DFT results

Within PBEsol, a sheet of VSe2 (+0.5% uniaxial strain along a shortest lattice vector) (remark: not the ground state) is found to have an average nearest-neighbor distance of 2.461 Å, a height difference Δz between the highest and lowest atoms of 3.162 Å, a minimum first-shell distance around V of 2.461 Å, a maximum first-shell bond length around vanadium of 2.465 Å and a transverse in-plane strain ε_trans of -0.068 %.

β-Si₃N₄ (started as P63/m) was studied in r2SCAN, where its volume per atom equals 10.4 A^3/atom. In the lab, Si3N4 (P63/m) shows a volume of 10.40 Å³/atom (295 K, diffraction).

PbTiS₃ [R3m] was studied in SevenNet-l3i5 (machine-learned potential) (remark: doubtful: it includes the strain energy of another functional's geometry), where its heat of formation equals -0.82 eV/atom.

Cr3MnSe4 [P2/m] was studied in LDA (remark: not the ground state), where its volume per atom equals 16.5 A^3/atom.

CaPdCoSb₂ [P-4m2] was studied in PET-OMat-S (machine-learned potential), where its heat of formation equals -0.44 eV/atom.

Within PBE, an isolated sheet of HfSn₂S₅Se is found to have a calculated smallest direct gap of 1.064 eV.

Within PBEsol, Ga₃NPAs [P3m1] is found to have a heat of formation of -0.17 eV/atom.

Within PBEsol, GdGa3B3 [R3m] is found to have a volume per atom of 16.9 A^3/atom.

Ag₂HfMoF₁₂ [Cmmm] (-1% uniaxial strain along [010]) was studied in PBE (remark: doubtful: the gap is so narrow that the bands may be crossed or inverted), where its calculated E_g equals 0.05 eV.

An isolated sheet of CdF₂ was studied in LDA, where its electron affinity equals 5.34 eV.

tetragonal perovskite PbTiO₃ (+2% biaxial strain in the (001) plane) was studied in PBEsol, where its length of lattice vector a equals 3.953 Å, its average nearest-neighbor distance equals 2.020 Å and its minimum first-shell distance around Pb equals 2.534 Å. In experiments on unstrained PbTiO3 (tetragonal perovskite, P4mm), a = 3.896, c = 4.144 Å (298 K).

Pb₂O₃ [P2₁/c] (+2.4% uniaxial strain along [100]) was studied in PBEsol, where its directional harmonic mean hole mass ⟨1/m_h*⟩⁻¹ equals 2.757 mₑ, its total energy per atom referenced to zero strain equals 2.847 meV per atom and its stress along the uniaxial loading direction (positive for tension) equals 2.559 GPa.

ZnSnN₂ [P-6m2] (on the lattice of ZnGeN2) was studied in PBEsol+D3(BJ), where its calculated E_g equals 0.00 eV.

V₂CP [P4/mmm] was studied in PBE, where its heat of formation equals -0.14 eV/atom.

Ba2SiVS6 [P-3m1] (on the lattice of Ba2TiVS6) was studied in LDA, where its DOS near E_F (about ±0.2 eV) equals 0.401 states/eV per atom.

Within PET-MAD-S 1.6 (machine-learned potential), CsCl-type RuAl (+0.5% biaxial strain in the (111) plane) is found to have a lowest zone-center optical phonon frequency (negative if imaginary) of 312.2 cm⁻¹.

Within r2SCAN, TiWO₅ [Pm] is found to have a minimum first-shell distance around Ti of 1.860 Å and a maximum first-shell bond length around titanium of 2.141 Å.

Within r2SCAN, Sr₄V₂BiO₉ [Cm] is found to have a maximum site-projected spin moment of 1.240 Bohr magnetons.

Li₂FeO₃ [Cmc2₁] (-2% biaxial strain in the (100) plane) was studied in PBEsol (remark: doubtful: the cells may differ in a second way, such as a distortion that only some of them made, so their differences needn't come from the stated change), where its maximum site-projected spin moment equals 2.604 Bohr magnetons, its total energy per atom referenced to zero strain equals 11.80 meV per atom and its half-trace of the in-plane stress tensor (compression negative) equals 0.669 GPa.

GaBSb₂ [P-4m2] was studied in r2SCAN (remark: without LO-TO splitting), where its highest-frequency Γ mode without LO–TO splitting equals 529 cm⁻¹.

Within RPBE, Ba₂RuTaO₆ [P4/mmm] (remark: doubtful: it includes the strain energy of another functional's geometry) is found to have a heat of formation of -2.20 eV/atom.

GeSi₁₃ [R3m] was studied in GFN1-xTB (tight binding), where its directional harmonic mean hole mass ⟨1/m_h*⟩⁻¹ equals 0.292 mₑ.

Within PBEsol, an isolated sheet of PbS is found to have a valence band maximum below the vacuum level of 4.42 eV.

Within r2SCAN+rVV10, Sn2Zr2SSe7 [P3m1] is found to have a calculated smallest direct gap of 1.074 eV.